First-principles data

W2Ta3Ni in P4/mmm | MN15-L | density of states within about 0.2 eV of the Fermi level 0.892 states/eV per atom
SrLa2Te2F4 in I4/mmm, -1% uniaxial strain along [001] | mTASK | calculated smallest direct gap 1.710 eV
hafnium zirconium nitride Hf2Zr3N4 in P-3m1, No. 164, biaxially strained by +3% in the (0001) plane | DFT (PBEsol) (remark: doubtful: the average over energy may be far from the value at the Fermi level itself, and can even change the other way) | density of states within about 0.2 eV of the Fermi level 0.513 states/eV per atom
Fe-Pt-Pd-Ir compound FePtPd3Ir3 in Pmm2, No. 25, cell parameters taken from FePtPd3Ni3 | GAM | net magnetic moment 0.48 μB/atom
PbSbAsO6 in P312, No. 149 | DFT (r2SCAN) | bulk modulus 119 GPa
Pb7S6Se in R-3, No. 148 | DFT (r2SCAN) | formation energy -0.67 eV/atom
TiAg in R-3m | DFT (PBEsol) | volume 16.5 Å³/atom; vs lab value: TiAg (P4/mmm): volume = 17.17 Å³/atom (diffraction)
Ca-Pt-In compound Ca2Pt2In in Immm, No. 71 | PET-OMat-S (machine-learned potential) | bulk modulus 75 GPa
ZnInGaSe3Te in P1 | revM06 | calculated smallest direct gap 3.425 eV
MoPtSe2Te2 in P-3m1, No. 164 | PBEsol+DMFT | largest lasting moment of a d shell in the paramagnet 0.232 μB | largest instantaneous moment of a d shell 1.872 μB | mass enhancement of the quasiparticles 1.182
magnesium titanium nitride MgTiN2 in I-42d, No. 122 | DFT (PBEsol) (remark: without LO-TO splitting) | highest zone-center phonon frequency 771 cm-1
1T-TiSe2 in P-3m1, -1.5% uniaxial strain along [1-100] | r2SCAN+D3(BJ) | lattice constant a 3.501 Å | lattice constant c 6.051 Å | density 5.273 g/cm³ | mean distance to the nearest neighbour 2.534 Å | shortest distance from Se to its first shell of neighbours 2.534 Å | longest distance from Se to its first shell of neighbours 2.546 Å; vs lab value: unstrained TiSe2 (1T, P-3m1): a = 3.54, c = 6.01 Å; unstrained TiSe2 (hexagonal, P-3m1): density = 5.26 g/cm³